Within r2SCAN, the (011) surface of CaCu6Ge2 (space group Cmcm) is found to have a work function Φ of 4.21 eV.
Within r²SCAN+rVV10, Y6WO12(10-11) with a TiAl(101) overlayer (remark: this method failed a lab check: work of separation) is found to have a separation work of 2.33 J/m^2.
Within r²SCAN+rVV10, AlGaAs2(001) [zincblende (100)] with a fcc Co(100) overlayer (remark: this method failed a lab check: work of separation) is found to have a separation work of 2.00 J/m^2.
double perovskite Sr2YNbO6 was studied in an optimally tuned hybrid with spin-orbit coupling, where its theoretical bandgap energy equals 5.57 eV. Experiment gives it a band gap of 3.9 eV (powder, diffuse reflectance).